First-principles data

Crystal; Symmetry; System; Functional; Result; experiment
vanadium phosphorus triselenide; C2/m, #12; -; r²SCAN+rVV10; "maximum local moment m_max 2.33 Bohr magnetons; net magnetization 0.00 T; energy by which FM order is favored over the best competing order -203.6 meV per magnetic atom"; -
tungsten trioxide; Ibam, #72; start: r²SCAN; GW (G0W0 from r²SCAN); computed bandgap 2.54 eV; WO3 (P21/c): band gap 2.7 eV
K2CSe3; C2/c, #15; -; r2SCAN; volume per atom 30.7 A^3/atom; -
CsTl3Cl4; Im-3m, #229; -; DD-RSH-CAM with spin-orbit coupling; computed bandgap 3.30 eV; -
CsBaF3; Pnma, #62; -; HSE06; "computed direct band gap 7.69 eV; crystallographic density Dx 4.35 g/cm3; decomposition energy (negative if stable) 37 meV per atom"; -
Sc(SO4)Cl; C2/c, #15; -; r²SCAN+rVV10; E_f -2.32 eV per atom; -
FePdF6; R-3, #148; -; r²SCAN+U; "maximum local moment m_max 3.99 Bohr magnetons; net magnetization 0.46 T"; -
aluminum phosphate; I-4, #82; -; r2SCAN; volume per atom 15.3 A^3/atom; volume 12.94 Å³/atom (diffraction)